Simulation summary

According to r2SCAN+U, AlF₅Fe (Immm) has a mean atomic volume of 11.8 Å³ per atom. Measurements on it find a volume of 11.71 Å³/atom (diffraction).
At the DFT (r2SCAN) level, CuO₇P₂Sr (P2₁/c) shows a mean atomic volume of 12.4 Å³ per atom. In the lab, it shows a volume of 12.35 Å³/atom (293 K, diffraction).
At the r2SCAN+U level, Cl₂Mn₃O₈Sr₄ (I4/mmm) shows a mean atomic volume of 14.2 Å³ per atom. Measurements on it find a volume of 14.16 Å³/atom (diffraction).
According to r2SCAN+rVV10, CdHg₃S₄ (Pmn2₁) has a mean atomic volume of 25.5 Å³ per atom.
According to r2SCAN+U, CaV4O10 (Pmm2) has a mean atomic volume of 13.0 Å³ per atom.
According to r2SCAN+U, CoF₄Mg (I4₁md) has a mean atomic volume of 11.3 Å³ per atom.
At the DFT (r2SCAN) level, BaO₄Sr₃ (Cmmm) shows a mean atomic volume of 18.2 Å³ per atom.
At the DFT (r2SCAN) level, C15 CaIr₂ shows a mean atomic volume of 17.8 Å³ per atom.